* BaSi7P10 (P1), -0.8% biaxial strain in the (001) plane: r2SCAN hole effective mass (harmonic mean over directions) 1.170 m_0, strain energy 1.297 meV atom⁻¹, half-trace of the in-plane stress tensor (compression negative) -1.213 GPa
* K2SnHfSe4 (Imma): rSCAN (remark: doubtful: it includes the strain energy of another functional's geometry) ΔE_f -1.25 eV/atom
* Sc3Co2Zn (P4/mmm), no spin: r2SCAN electronic DOS in a window of about ±0.4 eV centered on the Fermi energy 0.563 states/eV per atom, total energy with respect to the ferromagnetically initialised solution 198.2 meV per Co atom
* TiCo7 (Fm-3m): SevenNet-0 (machine-learned potential) G_Hill 63.67 GPa, E_VRH 169.2 GPa, elastic stiffness c11 211.2 GPa, elastic stiffness c12 141.7 GPa, elastic stiffness c44 95.42 GPa, Hill-averaged Poisson ratio 0.329
* AgIn2AsSe2 (I-4m2): HSE06 V/N 28.3 Å³ per atom
* VPtS4 (Cm), spins parallel: TASK total magnetic moment per atom 0.17 μB/atom
* Ca2FeO3Br (P4/nmm): MN15-L (remark: not the ground state) largest local magnetic moment (spin contribution) 4.220 Bohr magnetons
* LiNCO (Pm): evGW0@r2SCAN computed electronic band gap 7.54 eV
* cubic CaSiO3 perovskite (Pm-3m), at 9 GPa: r2SCAN V/N 8.8 Å³ per atom [expt.: CaSiO3 (P-1) at ambient pressure: volume = 12.56 Å³/atom (diffraction)]
* Ga3B5N6Sb2 (Pm), at 5 GPa: PBEsol electronic DOS in a window of about ±0.4 eV centered on the Fermi energy 0.140 states/eV per atom
* Ti4PdCu (I422): revTPSS (remark: doubtful: it includes the strain energy of another functional's geometry) ΔE_f -0.14 eV/atom
* Zr2WC2 (P4/mbm): r2SCAN+SOC V/N 13.0 Å³ per atom
* NbW3Mo (Fmm2), +3% uniaxial strain along [010]: r2SCAN electronic DOS in a window of about ±0.2 eV centered on the Fermi energy 0.426 states/eV per atom, uniaxial normal stress (compression negative) 8.679 GPa
* Ir3RhPt2 (P3m1): HISS computed electronic band gap 0.00 eV
* BaHfS3 (R-3): HSE12 strong-absorption onset (α = 10 μm⁻¹) 4.010 eV, reflectivity at 589 nm 17.57 %, index of refraction at 589 nm 2.443, absorption index k at 589 nm 0.000, index of refraction at 193 nm 2.528, absorption index k at 193 nm 0.953
* Sc4NiPt2Cu (R-3m): r2SCAN ΔE_f -0.89 eV/atom
* SbIn3S4Te2 (Cm), -1.6% uniaxial strain along [001]: PBEsol V/N 30.9 Å³ per atom
* Ca6In2O (Fm-3m): SevenNet-l3i5 (machine-learned potential) ΔE_f -0.91 eV/atom
* Nb2Se (C2/m): OFR2 electronic DOS in a window of about ±0.4 eV centered on the Fermi energy 0.592 states/eV per atom
* NaZrPO5 (C2/c): LDA computed electronic band gap 4.04 eV
* NaBeAs (P63/mmc), -1% biaxial strain in the (10-10) plane: r2SCAN (remark: without LO-TO splitting) highest optical phonon frequency at Γ 596 cm-1
* ordered Mg0.5Cd0.5Cl (P63/mmc): HISS (remark: doubtful: it includes the strain energy of another functional's geometry) ΔE relative to R-3m -0.04 meV atom⁻¹
* La6TiNbBi10 (P-31m): r2SCAN V/N 30.0 Å³ per atom
* CoMnO2F2 (Cmmm): HSE06 (remark: not the ground state) total magnetic moment per atom 1.00 μB/atom